cubic double perovskite barium zinc tungstate | DFT (PBEsol) | V/N: 13.2 Å^3/atom; vs measured: volume 13.37 Å³/atom (diffraction)
Hf5CN4 in R-3m | DFT (PBE) (remark: doubtful: it includes the strain energy of another functional's geometry) | formation enthalpy: -1.59 eV atom⁻¹
orthorhombic germanium monosulfide, isolated sheet, 1 ML | PBE0@PBE | E_vac − E_CBM: 2.69 eV; vs measured: GeS (Pnma): electron affinity 4.11 eV (photoemission ionisation energy minus band gap)
Ge3N2O3 in Cmcm | DFT (PBEsol) | V/N: 10.7 Å^3/atom
RhSi in P21/c, (001) surface, 7.7 Å film | RPBE | vacuum work function: 4.48 eV
Mo4S7Se in Pm | PBE+D3(BJ) | lattice constant a: 5.478 angstrom | lattice parameter b: 3.165 angstrom | unit-cell edge length c: 12.18 angstrom
B2NbTi in Amm2, neutral H interstitial, 28-atom supercell, elemental reference states | PET-OMat-S (machine-learned potential) | defect formation enthalpy ΔHf: 0.03 eV
AlN5Sc4 in Immm | PET-OMat-S+D3(BJ) (machine-learned potential) | V/N: 10.7 Å^3/atom
MgScGaO4 in R3m, (11-20) surface, 4.9 Å film | DFT (PBEsol) | E_vac − E_CBM: 2.57 eV
Ge4SiSn in C2, neutral Sn vacancy, 24-atom supercell, elemental reference states | DFT (PBE) (remark: doubtful: it includes the strain energy of another functional's geometry) | defect formation enthalpy ΔHf: 1.68 eV
BrCdCsI2 in P4/mmm | MACE-MPA-0 (machine-learned potential) | V/N: 41.7 Å^3/atom
cobalt disilicide, film, in (110) orientation,, film thickness ~9 Å | r2SCAN meta-GGA | vacuum work function: 4.94 eV
AlGa2InSb4 (11-20) in R3m, thickness t = 11.0 Å | HSE06 hybrid DFT | computed direct band gap: 1.172 eV
Y3InN4 in R-3m, Cd substituting for Y (site 1 of 2), 1 in 12 | HSE06 hybrid DFT | computed width of the largest electronic gap close to EF: 1.725 eV | computed occupied-unoccupied gap: 0.000 eV | net spin magnetization integrated over the cell: 0.999 μB | largest atomic spin magnetic moment: 0.135 μB
HfSSe, sheet | DFT-LDA | E_vac − E_CBM: 5.45 eV
Mg2N4SiSn in I-4, neutral Mg vacancy (site 2 of 2), 32-atom supercell, elemental reference states | DFT (PBE) | defect formation enthalpy ΔHf: 5.30 eV
titanium orthosilicate (100) in Cmmm, thickness t = 9.4 Å | PBEsol+U (remark: doubtful: it includes the strain energy of another functional's geometry) | surface formation energy: 1.16 J/m^2
PtS2Se2Sn in P3m1, neutral Sn self-interstitial, 24-atom supercell, elemental reference states | MACE-MPA-0+D3(BJ) (machine-learned potential) | defect formation enthalpy ΔHf: 0.11 eV
CN2Nb4 in I-4m2, P at the N position (site 2 of 2), 1 out of 10 | MACE-MPA-0 (machine-learned potential) | substitution energy: 1.78 eV
MnTe2Zn in R3m | DFT (PBE) (remark: not the ground state) | largest atomic spin magnetic moment: 4.476 μB
GeHg2O4 in Fddd, isolated sheet, 2 layers thick | DFT-LDA | E_vac − E_CBM: 4.75 eV
zinc blende aluminum phosphide (110), thickness t = 7.8 Å | DFT (PBE) | E_vac − E_CBM: 4.32 eV
cubic perovskite calcium titanate, neutral O vacancy, 40-atom supercell, elemental reference states | DFT (PBEsol) (remark: doubtful) | defect formation enthalpy ΔHf: 5.09 eV
AsCa2Cl in P3m1, S at the Cl position, 1 out of 9 | r2SCAN meta-GGA | lattice constant a: 4.334 angstrom | unit-cell edge length c: 7.339 angstrom | avg. dopant–NN distance (4 neighbors): 2.774 angstrom | relative change in volume per atom: -0.637 %
CoGe2Ni (010) in Pmc21, thickness t = 17.8 Å | DFT-LDA (remark: doubtful: it includes the strain energy of another functional's geometry) | surface formation energy: 2.23 J/m^2
NiAs-type PtSb in P63/mmc, neutral Pt vacancy, 32-atom cell | DFT (PBE) | near-Fermi-level density of states (DOS, window half-width ≈ 0.4 eV): 0.491 states/eV per atom
monoclinic hafnium oxide (001), thickness t = 7.9 Å | DFT (PBE) (remark: doubtful: the cells may differ in a second way, such as a distortion that only some of them made, so their differences needn't come from the stated change) | computed electronic band gap: 4.35 eV; vs measured: bulk HfO2 (monoclinic, P21/c): band gap 5.8 eV
niobium oxyphosphate in P4/nmm, neutral Nb vacancy, simulation box of 28 atoms | DFT (PBE) | largest atomic spin magnetic moment: 1.558 μB
PbGeO2 in Pc, sheet, 2 layers | HSE06@PBE | VBM depth below vacuum: 5.20 eV
spinel zinc gallate in Fd-3m, neutral Zn vacancy, 28-atom supercell, elemental reference states | MACE-MPA-0 (machine-learned potential) | defect formation enthalpy ΔHf: 6.17 eV
tungsten, substitutional Nb, 6.25% Nb substitution | r2SCAN meta-GGA | lattice constant a: 3.176 angstrom | avg. dopant–NN distance (8 neighbors): 2.761 angstrom | relative change in volume per atom: 0.678 %
wurtzite aluminum arsenide (10-10), thickness t = 14.0 Å | r2SCAN meta-GGA | E_vac − E_CBM: 3.76 eV; vs measured: AlAs (F-43m): electron affinity 3.5 eV (300 K)